DFT results

| formula | space group | system | method | theoretical electronic band gap [eV] | expt. |
|---|---|---|---|---|---|
| hexagonal TiRhP | P-62m, #189 | - | revTPSS | 0.00 | - |
| rhombohedral MgCN2 | R-3m, #166 | uniaxial [11-20] strain of -2.4%, laterally clamped | GLLB-SC | 6.14 | - |
| tetragonal LuFe2Si2 | I4/mmm, #139 | - | HISS | 0.00 | - |
| trigonal HfNb2TaN4 | P3m1, #156 | lattice fixed to that of HfNb2VN4 | HSE12+SOC | 0.00 | - |
| Lu2PtAl3 | R-3m | on the lattice of La2PtAl3 | HSEsol | 0.00 | - |
| ZnO2 | Pa-3 | - | DD-r2SCANH | 5.78 | ZnO2 (Pa-3): band gap 4.6 eV (nanostructure, optical absorption) |
| monoclinic ordered Sr1.5Ca0.5SnO4 | Pm, #6 | - | GW (G0W0@HSE06) | 4.88 | - |
| LiLaSn2O6 | R3 | - | PBEsol | 2.43 | - |
| rhombohedral ordered In0.6Al0.4As | R3m, #160 | lattice fixed to that of In3Al2P5 | DD-r2SCANH | 1.62 | - |
| monoclinic LaScGeO5 | C2/c, #15 | - | WC | 3.88 | - |
| CaCu2SiS4 | I-42m | - | mBJ | 2.30 | - |
| rhombohedral NaGdSe2 | R-3m, #166 | -1.6% biaxial strain parallel to (0001) | PBEsol0 | 2.76 | - |